{"formula": "rhombohedral antimony", "case": "-0.5% biaxial strain parallel to (0001)", "xc": "PET-OMAD-S (machine-learned potential)", "remark": "without LO-TO splitting", "maximum zone-center phonon frequency (no LO-TO splitting) [cm^-1]": 136, "observed": "Sb (R-3m): highest zone-centre phonon = 150 cm⁻¹ (at room temperature, by Raman spectroscopy, on crystalline antimony of 99.999% purity)"}
{"formula": "Pb3Si3N8", "sg": "P-6", "xc": "PET-OMAD-S (machine-learned potential)", "remark": "without LO-TO splitting", "maximum zone-center phonon frequency (no LO-TO splitting) [cm^-1]": 893}
{"formula": "Pb2TeS", "sg": "P4/mmm", "xc": "GGA-PBE", "remark": "without LO-TO splitting", "maximum zone-center phonon frequency (no LO-TO splitting) [cm^-1]": 85}
{"formula": "α-cristobalite SiO2", "sg": "P41212", "case": "-0.5% uniaxial strain along [001]", "xc": "non-SCC DFTB (tight binding)", "remark": "without LO-TO splitting", "maximum zone-center phonon frequency (no LO-TO splitting) [cm^-1]": 1177, "observed": "unstrained SiO2 (P41212): highest zone-centre phonon = 1196 cm⁻¹ (powder, infrared spectroscopy)"}
{"formula": "HP3-silicon disulfide", "case": "uniaxial strain ε = -4.5% along [100]", "xc": "GGA-PBE", "remark": "without LO-TO splitting", "maximum zone-center phonon frequency (no LO-TO splitting) [cm^-1]": 532, "observed": "unstrained SiS2 (bulk chain structure of edge-sharing tetrahedra, Ibam): highest zone-centre phonon = 630 cm⁻¹ (Raman)"}
{"formula": "Cs2AgAlCl6", "sg": "Fm-3m", "xc": "r²SCAN", "remark": "without LO-TO splitting", "maximum zone-center phonon frequency (no LO-TO splitting) [cm^-1]": 308}
{"formula": "CuIr2", "sg": "Fm-3m", "xc": "SevenNet-0 (machine-learned potential)", "remark": "without LO-TO splitting", "maximum zone-center phonon frequency (no LO-TO splitting) [cm^-1]": 239}
{"formula": "half-Heusler yttrium platinum bismuthide", "case": "uniaxial strain ε = +1.6% along [001]", "xc": "LDA", "remark": "without LO-TO splitting", "maximum zone-center phonon frequency (no LO-TO splitting) [cm^-1]": 170}